| compound | symmetry | case | experiment | method | remark | result |
|---|---|---|---|---|---|---|
| SrS₂O₆ | R3 | sheet, 4-layer | - | HSE06+D3 | doubtful: the cells may differ in a second way, such as a distortion that only some of them made, so their differences needn't come from the stated change | calculated minimum direct band gap 7.133 eV |
| Ca₃InN₃ | P6₃/m | - | - | HISS+SOC | - | calculated minimum direct band gap 2.372 eV |
| CaHfO₃ (112̄0) surface | R3̄ | 5.5 Å thin film | - | r2SCAN | - | calculated minimum direct band gap 4.277 eV |
| Ga₅PAs₃Sb (010) surface | Imm2 | 8.1 Å thin film | - | HSE03 | - | calculated minimum direct band gap 1.272 eV |
| PbO2 | Pnnm | (001) surface, 8.5 Å film | - | HSEsol+SOC | - | calculated minimum direct band gap 1.040 eV |
| Sr₂In₂O₅ | - | (100) film, ca. 14 Å thick, in the ordered crystal's own setting, outermost Sr sites occupied by Ca | - | r2SCAN | - | calculated minimum direct band gap 2.298 eV |
| Cu2SiSe3 | Cc | (010) surface, 17.4 Å film | - | HSE06 | - | calculated minimum direct band gap 1.618 eV |
| Na2CrO4 | I-42m | (100) surface, 13.8 Å film | - | LDA | - | calculated minimum direct band gap 2.721 eV |
| BaAlSiF | P4/nmm | (100) surface, 4.2 Å film | - | HSE06 | - | calculated minimum direct band gap 1.085 eV |
| tetragonal LiYF₄ (001) surface | - | 10.7 Å thin film | bulk LiYF4 (scheelite, I41/a): band gap = 10.0 eV | HSE06 | - | calculated minimum direct band gap 9.067 eV |
| Y₂Ge₃N₄O₃ | - | (100) film, ca. 8 Å thick, in the ordered crystal's own setting, outermost N sites occupied by As | - | MS-B86bl | - | calculated minimum direct band gap 0.638 eV |
| MgCd₂S₃ (100) surface | Cmc2₁ | 6.1 Å thin film | - | HSEsol+SOC | - | calculated minimum direct band gap 3.377 eV |
| SnTeS4 | P2/m | sheet, 2 layers | - | HSE06+D3 | - | calculated minimum direct band gap 1.651 eV |
| BaMgY2O5 | Immm | (100) surface, 5.6 Å film | - | HSE12 | - | calculated minimum direct band gap 3.462 eV |
| ScInS3 | P21/m | sheet, 2 layers | - | HSEsol | - | calculated minimum direct band gap 3.023 eV; reciprocal of the direction-averaged inverse hole effective mass 1.532 m_e |
| ordered Ga₀.₇₅Al₀.₂₅N (112̄0) surface | R3m | 6.3 Å thin film | Ga0.75Al0.25N (alloy, P63mc): band gap = 3.95 eV (film, 106 nm, 300 K, spectroscopic ellipsometry) | HSEsol+SOC | - | calculated minimum direct band gap 3.067 eV |
| Hg2Zn3Se2Te3 | R3m | (11-20) surface, 8.6 Å film | - | HSE06 | - | calculated minimum direct band gap 1.808 eV |
| Y₃Sc₂AlN₆ | C2/m | - | - | PBEsol | doubtful: the gap is so narrow that the bands may be crossed or inverted | calculated minimum direct band gap 0.906 eV |
| KBaHgSb | F-43m | (110) surface, 5.8 Å film | - | PBEsol | - | calculated minimum direct band gap 1.102 eV |
| TiS₂ | P6₃mc | sheet, 5-layer | - | HSE06+D3 | - | calculated minimum direct band gap 0.918 eV |
| TiSiC2 | R3m | (11-20) surface, 6.3 Å film | - | sX-LDA | doubtful: the cells may differ in a second way, such as a distortion that only some of them made, so their differences needn't come from the stated change | calculated minimum direct band gap 0.865 eV |
| Rb₂PdH₄ (100) surface | I4/mmm | 12.0 Å thin film | - | PBEsol | - | calculated minimum direct band gap 2.622 eV |
| RhSbS (001) surface | P2₁3 | 12.0 Å thin film | - | r2SCAN+rVV10 | - | calculated minimum direct band gap 0.450 eV |
| SnPtO₄ | C2/m | sheet, 3-layer | - | sX-LDA | - | calculated minimum direct band gap 3.934 eV |